Cs2CdZnO3 (Pc), +1% biaxial strain in the (100) plane / SevenNet-l3i5+D3(BJ) (machine-learned potential) / volume 19.4 Å³/atom
trigonal Se10Sn2Ta2Ti (P3m1, trigonal) / rev-vdW-DF2 / formation energy -0.64 eV/atom
Ba2RuSnO6 (P4/mmm), -0.5% biaxial strain in the (001) plane / MACE-MPA-0 (machine-learned potential) / energy relative to the unstrained cell 0.552 meV/atom / mean in-plane stress, positive in tension -1.277 GPa
orthorhombic AuCoMnNi5 (Pmmm, orthorhombic) / SevenNet-0 (machine-learned potential) / shear modulus (Hill average) 53.52 GPa / Young's modulus (Hill average) 146.4 GPa / Poisson's ratio (Hill average) 0.368 / longitudinal speed of sound in a polycrystal 4.910 km/s / transverse speed of sound in a polycrystal 2.247 km/s / elastic Debye temperature 330.8 K
monoclinic AsGa2In2Sb3 (Pm, monoclinic) / r2SCAN / shortest distance from In to its first shell of neighbours 2.642 Å / longest distance from In to its first shell of neighbours 2.855 Å
MnP-type iron arsenide (Pnma, orthorhombic) / PBEsol / volume 12.9 Å³/atom; vs measured: volume 13.82 Å³/atom (diffraction)
4H-silicon carbide (P63mc, hexagonal), +3% equibiaxial strain in (0001) / GFN1-xTB (tight binding) / mean electron effective mass 0.56 m_e; vs measured: unstrained SiC (4H, P63mc): electron mass 0.36 m_e (conductivity)
monoclinic HfO6RuSr2 (C2/m, monoclinic) / PW91 (remark: doubtful: it includes the strain energy of another functional's geometry) / formation energy -2.69 eV/atom
Ge5S3Te2 (I4/mmm) / LDA / theoretical band gap 0.00 eV
trigonal As2CdSrZn (P3m1, trigonal), +1% equibiaxial strain in (0001) / r2SCAN+D4 / energy relative to the unstrained cell 1.754 meV/atom / mean in-plane stress, positive in tension 1.149 GPa
NaNbO3 (R3m), +2.4% biaxial strain in the (0001) plane, other dimensions held / MACE-MPA-0 (machine-learned potential) / energy relative to the unstrained cell 12.55 meV/atom / mean in-plane stress, positive in tension 5.936 GPa
trigonal LiNa3S4 (P-3m1, trigonal), -1.2% equibiaxial strain in (0001) / vdW-DF-cx / mean electron effective mass 0.59 m_e